Computed values

FeCoNi (space group P3m1) was studied in GGA-PBEsol, where its V/N equals 10.6 Å³/atom.
BaPbHf₂O₆ (space group Pmm2) was studied in GGA-PBEsol (remark: doubtful), where its V/N equals 14.2 Å³/atom.
Within CHGNet 0.3.0 (machine-learned potential), manganese monosulfide (space group R3̄m) ((101̄0) biaxial strain, ε = +1.5%) is found to have a V/N of 17.5 Å³/atom. Experimentally, unstrained MnS (F-43m) has a volume of 21.95 Å³/atom (diffraction).
Within SevenNet-l3i5+D3(BJ) (machine-learned potential), WMoS2Se2 (space group Pm) is found to have a V/N of 18.2 Å³/atom.
neodymium orthochromite (space group Pm3̄m) was studied in GGA-PBEsol, where its V/N equals 10.9 Å³/atom. In experiments on NdCrO3 (Pm-3m), the volume is 11.77 Å³/atom (diffraction).
B11 TiCu was studied in GGA-PBEsol, where its V/N equals 13.9 Å³/atom. Measurements on it find a volume of 14.22 Å³/atom (diffraction).
Within GGA-PBEsol, layered lithium nickelate ((0001) biaxial strain, ε = +2.4%) is found to have a V/N of 8.5 Å³/atom.
Within GGA-PBE, RuCo₂NiSi₈ (space group C2/m) (P = 6 GPa) is found to have a V/N of 13.1 Å³/atom.
Zr₂PbO₃ (space group P6̄m2) (P = 9 GPa) was studied in PET-OMat-S (machine-learned potential), where its V/N equals 13.7 Å³/atom.
Within GGA-PBEsol, CsCl-type cobalt monoaluminide is found to have a V/N of 11.2 Å³/atom.
Mn₆SnGeC₂ (space group P4/mmm) (+3% uniaxial deformation along [001]) was studied in GGA-PBE, where its V/N equals 11.6 Å³/atom.
Within rigid-ion Morse (force field), zirconium titanate (space group Cm) (+0.8% uniaxial deformation along [010]) is found to have a V/N of 13.8 Å³/atom.
Within GGA-PBE, α′-CoFe (+2.4% uniaxial deformation along [001]) is found to have a V/N of 11.7 Å³/atom. Experimentally, unstrained CoFe (Pm-3m) has a volume of 11.66 Å³/atom (diffraction).
Within MACE-MPA-0 (machine-learned potential), Zr₂Nb₃CN₄ (space group Immm) ((001) biaxial strain, ε = -1%) is found to have a V/N of 11.5 Å³/atom.
rhombohedral germanium monotelluride was studied in GGA-PBEsol, where its V/N equals 26.0 Å³/atom. Experiment gives GeTe (Fm-3m) a volume of 26.81 Å³/atom (diffraction).
Within GGA-PBE, SrNi₆B₄ (space group P3̄m1) is found to have a V/N of 12.2 Å³/atom.